Simulation summary

| crystal | space group | case | expt. | method | remark | result |
|---|---|---|---|---|---|---|
| rhombohedral Sn3PO4F3 | R3 | - | volume 17.34 Å³/atom (diffraction) | vdW-DF2 | - | average volume per atom 19 Å^3/atom |
| orthorhombic In3Ga2PAs4 | Imm2 | - | - | DD-PBE0 | - | computed smallest valence-to-conduction band gap at the same k-point 0.354 eV |
| monoclinic Cu3TaSeS2Te | Cm | - | - | PET-OMat-S (machine-learned potential) | - | average volume per atom 23 Å^3/atom |
| tetragonal scandium yttrium nitride (Sc3Y2N5) | I4/mmm | - | - | B3PW91 | - | computed smallest valence-to-conduction band gap at the same k-point 1.490 eV |
| monoclinic thallium niobium oxide (TlNbO4) | P2/c | - | - | SevenNet-l3i5 (machine-learned potential) | without LO-TO splitting | maximum zone-center phonon frequency (no LO-TO splitting) 747 cm-1 |
| rock-salt zirconium(III) nitride | - | ε = +3% along [111], all other strain components zero | unstrained ZrN (NaCl type, Fm-3m): band gap 0 eV (a metal, no gap) | vdW-DF3-opt1 | - | computed bandgap 0.0 eV |
| Sr2Ca4TeSe2S3 | C2 | - | - | r²SCAN+D3(BJ) | doubtful: it includes the strain energy of another functional's geometry | enthalpy of formation -2.4 eV per atom |
| tetragonal strontium manganese tin oxide (Sr2MnSnO6) | I4/m | (001) biaxial strain, ε = +2.4% | - | PBEsol | - | highest spin magnetic moment among all atomic sites 2.503 μB; energy relative to the unstrained structure 12.49 meV atom⁻¹; average of the two in-plane principal stresses (tension taken as positive) 6.741 GPa |
| cubic manganese zinc carbide (Mn3ZnC) | Pm-3m | - | - | MACE-MPA-0 (machine-learned potential) | without LO-TO splitting | maximum zone-center phonon frequency (no LO-TO splitting) 568 cm-1 |
| Y2ZrScP2 | Immm | -0.8% biaxial strain in the (001) plane | - | r2SCAN | - | electronic density of states near the Fermi level (within about 0.2 eV) 1.033 states/eV per atom; energy relative to the unstrained structure 1.492 meV atom⁻¹; average of the two in-plane principal stresses (tension taken as positive) -1.476 GPa |
| orthorhombic InGaPSb | Pmm2 | - | - | r2SCAN | - | longest Ga–X distance (X = first-shell neighbor) 2.626 Å |
| PbGeSTe | Cm | - | - | PBEsol | - | ρ_calc 7.046 g/cm3; mean NN distance 2.744 Å; a 7.296 Å; length of lattice vector b 4.156 Å; c-axis lattice parameter 13.89 Å; cell angle beta (conventional cell) 100.4 ° |
| hexagonal Ca4N2ClI | P-6m2 | ε_[11-20] = -3%, uniaxial | - | HSE06 | - | computed smallest valence-to-conduction band gap at the same k-point 3.340 eV; energy relative to the unstrained structure 7.095 meV atom⁻¹; uniaxial stress (+ tensile, − compressive) -3.710 GPa |
| cubic gold (Au) | Fm-3m | ε = +1.5% along [111], all other strain components zero | - | r2SCAN | - | mean NN distance 2.916 Å; shortest bond length from Au to its first coordination sphere 2.916 Å; longest Au–X distance (X = first-shell neighbor) 2.945 Å |
| orthorhombic intermetallic RhPt5 | Cmmm | - | - | r2SCAN | - | average volume per atom 15 Å^3/atom |
| tetragonal intermetallic Ti2Co | I4/mcm | - | - | HSE06 | - | lowest zone-center optical phonon frequency (negative if imaginary) 148.2 cm-1 |